{"formula": "HfTe2", "sg": "P-3m1", "xc": "PBE+D3(BJ)", "volume [Å3/atom]": 28.6}
{"formula": "B₄V₃", "sg": "Immm", "case": "+1% (010) biaxial strain", "lab value": "unstrained B4V3 (Immm): volume 8.62 Å³/atom (295 K, diffraction)", "xc": "r2SCAN", "volume [Å3/atom]": 8.6}
{"formula": "Au₂CoCu", "sg": "C2/m", "xc": "CHGNet 0.3.0 (machine-learned potential)", "volume [Å3/atom]": 15.1}
{"formula": "Pb2HfTiO6", "sg": "P4/mmm", "xc": "SevenNet-l3i5 (machine-learned potential)", "volume [Å3/atom]": 13.5}
{"formula": "As₂FeKNi", "sg": "I4̄m2", "xc": "PET-OMat-S (machine-learned potential)", "volume [Å3/atom]": 19.9}
{"formula": "CoO₄SiZn", "sg": "Imma", "case": "+2% (100) biaxial strain", "xc": "PBEsol", "volume [Å3/atom]": 10.0}
{"formula": "ordered WS₁.₅Se₀.₅", "sg": "Cm", "case": "+2% (100) biaxial strain", "xc": "PBE+D3(BJ)", "volume [Å3/atom]": 18.5}
{"formula": "HfZrO4", "sg": "P-4m2", "xc": "PET-MAD-S 1.6 (machine-learned potential)", "volume [Å3/atom]": 11.2}